NaInSe2 (space group R-3m, no. 166); r²SCAN+D3; lattice constant a 3.973 Å; lattice constant c 20.643 Å [experiment: a = 3.972, c = 20.89 Å (powder, X-ray diffraction)]
ReSi (space group P213); r²SCAN; lattice constant a 4.766 Å [experiment: a = 4.774 Å (FeSi type)]
hcp Zn (space group P6_3/mmc, no. 194); AM05; lattice constant a 2.598 Å; lattice constant c 4.866 Å [experiment: a = 2.665, c = 4.947 Å (hcp, 298 K)]
Nb (space group Im-3m, no. 229); PBE+D3; lattice constant a 3.265 Å [experiment: a = 3.294 Å]
SbF3 (space group Ama2, no. 40); LAK; lattice constant a 7.336 Å; lattice constant b 7.409 Å; lattice constant c 4.748 Å [experiment: a = 7.26, b = 7.46, c = 4.95 Å (diffraction, on the paper's own axes)]
bixbyite Dy2O3; optB86b-vdW; lattice constant a 10.607 Å [experiment: a = 10.65 Å (D5_3 (bixbyite type), diffraction)]
NaAsS2 (space group P21/c); PBE; lattice constant a 5.982 Å; lattice constant b 11.737 Å; lattice constant c 5.643 Å; cell angle β 88.99 degrees
wurtzite GaN (space group P6_3mc, no. 186); revPBE; lattice constant a 3.237 Å; lattice constant c 5.271 Å [experiment: a = 3.189, c = 5.186 Å (wurtzite, 298 K)]
alpha-Cd3As2 (space group I4_1/acd, no. 142); r²SCAN+rVV10; lattice constant a 12.651 Å; lattice constant c 25.489 Å [experiment: a = 12.67, c = 25.48 Å (α, body-centered tetragonal, single crystal, X-ray Weissenberg photographs)]
CePt2 (space group Fd-3m); PBE0; lattice constant a 7.767 Å [experiment: a = 7.73 Å (polycrystal, X-ray diffraction)]
PrH2 (space group Fm-3m, no. 225); SCAN; lattice constant a 5.545 Å [experiment: a = 5.518 Å (β (fluorite), 300 K)]
Ce15B8N25 (space group R-3c, no. 167); HSE06; lattice constant a 14.204 Å; lattice constant c 20.969 Å [experiment: a = 14.5, c = 21.155 Å (diffraction)]